First-principles data

| compound | space group | case | method | result | experiment |
|---|---|---|---|---|---|
| YNbO4 | P2/c, no. 13 | +1.2% uniaxial strain along [100] | DFT-r2SCAN | calculated band-gap energy 3.86 eV | unstrained YNbO4 (C2/c): band gap = 4.1 eV (powder, absorption edge and luminescence excitation) |
| Rh2PtCu3 | Amm2, no. 38 | +6.75% shear strain between [100] and [010] | DFT-r2SCAN | average DOS within approximately ±0.2 eV of the Fermi level 1.065 states/eV per atom; total energy per atom referenced to zero strain 18.55 meV atom⁻¹; shear stress component 6.849 GPa | - |
| ordered Cs0.25K0.75HS | R3m, no. 160 | - | DFT-r2SCAN | directionally averaged hole effective mass (harmonic mean) 1.110 mₑ; frequency of the highest optical mode at Γ in the computed cell 2657 cm⁻¹; excess enthalpy over a mechanical mixture of R3m KHS and R3m CsHS 23.44 meV atom⁻¹ | - |
| TaCo2P2 | P-3m1 | - | DFT-HSE06 | heat of formation -0.53 eV per atom | - |